First-principles data

L12 Fe3Pt, +1.5% biaxial strain in the (111) plane by SCAN -> computed band gap 0.0 eV
Ga3P2Sb [P-4m2], on the lattice of Al3P2Sb by r2SCANh -> computed smallest direct gap 1.229 eV; vs measured: Ga3P2Sb (alloy, F-43m): band gap 1.65 eV (film)
PbSiGe2 [C2/m] by HSEsol -> density of states within about 0.2 eV of the Fermi level 0.022 states/eV per atom
AgAlTe2 [I-42d], +0.8% biaxial strain in the (110) plane by MACE-MPA-0+D3(BJ) (machine-learned potential) -> volume 30 Å³/atom; vs measured: unstrained AgAlTe2 (I-42d): volume 29.31 Å³/atom (diffraction)
In2Al5As4Bi3 [R3m], +0.8% uniaxial strain along [1-100] by MACE-MPA-0 (machine-learned potential) -> volume 29 Å³/atom
MnTi3 [Immm], at 3 GPa by r²SCAN -> lowest optical phonon at the zone centre (negative if imaginary) 92.83 cm⁻¹
CrMn2Ni [P4/mmm], +1.5% uniaxial strain along [100], other dimensions held by optPBE-vdW (remark: doubtful) -> density of states within about 0.2 eV of the Fermi level 0.888 states/eV per atom, mean Fermi velocity 2.182 10⁵ m/s, spin polarisation near the Fermi level -47.79 %, largest spin moment on one atom 2.772 μB, energy relative to the unstrained cell 1.320 meV/atom, uniaxial stress, positive in tension 2.497 GPa
In2O5Sr2 [I-42m] by GGA-PBEsol -> static dielectric constant 12
Mo6Ta2TiZr [Amm2], -1.5% biaxial strain in the (001) plane, other dimensions held by HSE -> computed band gap 0.0 eV
CuPtTi [P6_3/mmc] by GGA-PBEsol -> density of states within about 0.2 eV of the Fermi level 0.738 states/eV per atom, Drude plasma energy (mean over directions) 4.883 eV, Drude plasma energy (in the basal plane) 4.029 eV, Drude plasma energy (along c) 6.249 eV, resistivity times mean free path, ρλ (mean over directions) 9.688 10⁻¹⁶ Ω m², resistivity times mean free path, ρλ (in the basal plane) 13.16 10⁻¹⁶ Ω m²
BaSr3SbBr5 [Imm2], -2.4% biaxial strain in the (010) plane, other dimensions held by r2SCAN+D4 -> mean electronic relative permittivity 3.990, long-wavelength refractive index (mean over directions) 1.997
AgAuZr2 [Cmmm], on the lattice of Zr2AuZn by HSE -> computed band gap 0.0 eV
RhSn2 [I4/mcm] by HSE -> lowest optical phonon at the zone centre (negative if imaginary) 95.80 cm⁻¹
Cd2CsP2Rb [P4mm] by rev-vdW-DF2 -> mean electron effective mass 0.10 m_e
Pt [I4/mmm] by rev-vdW-DF2 -> volume 16 Å³/atom; vs measured: Pt (Fm-3m): volume 15.09 Å³/atom (diffraction)
InYAl [P63/mmc] by HSE -> density of states within about 0.2 eV of the Fermi level 0.356 states/eV per atom
Co5Ni [P4/mmm] by PBEsol+DMFT -> largest lasting moment of a d shell in the paramagnet 0.810 μB, largest instantaneous moment of a d shell 1.620 μB, mass enhancement of the quasiparticles 2.166
ordered Sc0.5In0.5N [R-3m] by PET-OMAD-S (machine-learned potential) -> bulk modulus 178 GPa
HgNiSi2Y [I-4m2] by optB86b-vdW -> formation energy -0.4 eV/atom
aluminium niobate [Pnc2] by SevenNet-0 (machine-learned potential) (remark: without LO-TO splitting) -> highest zone-center phonon frequency 828 cm-1
CaGa4 [I4/mmm] by vdW-DF -> computed band gap 0.0 eV
AgAlHfPd [F-43m], at 10 GPa by HSE -> lowest optical phonon at the zone centre (negative if imaginary) 117.0 cm⁻¹
Ti4PSb3 [Cmmm] by r²SCAN -> formation energy -0.6 eV/atom
AsIn3P2 [Pmn2_1] by GGA-PBEsol -> shear modulus (Hill average) 30.38 GPa, Young's modulus (Hill average) 78.50 GPa, Poisson's ratio (Hill average) 0.292, Vickers hardness (empirical estimate) 4.587 GPa, longitudinal speed of sound in a polycrystal 4.519 km/s, transverse speed of sound in a polycrystal 2.449 km/s